Simulation summary

compound & space group & case & functional & mean atomic volume [Å³ per atom] & lab value \\
\hline
Ga4As2O9 & Pbam, orthorhombic & - & r2SCAN & 12.3 & - \\
Mg4Se3S & P-43m & - & r2SCAN+rVV10 & 25.0 & - \\
baddeleyite-type TaON & - & - & rev-vdW-DF2 & 10.7 & volume 10.66 Å³/atom (diffraction) \\
SnZrO3 & R-3c, rhombohedral & - & r2SCAN & 13.9 & - \\
CrW7 & R-3m, rhombohedral & - & r2SCAN & 15.4 & - \\
Pd2LaO4 & I4_1/a, tetragonal & non-spin-polarized & r2SCAN & 13.0 & - \\
Ga6Fe6Nd & Immm, orthorhombic & - & r2SCAN & 14.6 & - \\
Hf4N3 & R-3m, rhombohedral & - & r2SCAN & 13.2 & - \\
Pt3Pu & Pm-3m, cubic & - & r2SCAN & 17.7 & volume 17.29 Å³/atom (diffraction) \\
Th6NiC4 & Cmcm & - & r2SCAN & 21.0 & - \\
TlAsO2 & Pca2_1, orthorhombic & - & r2SCAN+rVV10 & 18.4 & - \\
CuBC4N4 & P-43m & - & optB86b-vdW & 15.7 & - \\
Ta4MoFe & P-3m1 & - & r2SCAN & 16.5 & - \\
MgCs4F6 & R-3c, rhombohedral & - & r2SCAN+rVV10 & 21.5 & - \\
hexagonal antiperovskite BiBa3N & - & - & rev-vdW-DF2 & 33.4 & - \\
TaTiLuO6 & P2_1/c, monoclinic & - & HSE06 & 11.5 & - \\
PrRbO2 & R-3m, rhombohedral & - & r2SCANh & 19.2 & - \\
Sr2NbO4 & I4/mmm & - & r2SCAN & 14.6 & - \\
Nb2Pr3N6 & I4/mmm, tetragonal & - & r2SCAN & 14.9 & - \\
ordered Hf0.25Ti0.75O2 & P-1, triclinic & - & r2SCAN & 10.2 & - \\
GaTi2Ge3 & Amm2, orthorhombic & - & r2SCAN & 15.9 & - \\
orthorhombic MoB & - & - & r2SCAN & 10.3 & MoB (I41/amd): volume 10.23 Å³/atom (diffraction) \\
Sn2NiSc3 & Pnma, orthorhombic & - & r2SCAN+rVV10 & 20.9 & - \\
MgSb2Te4 & R-3m & - & r2SCAN+rVV10 & 31.6 & - \\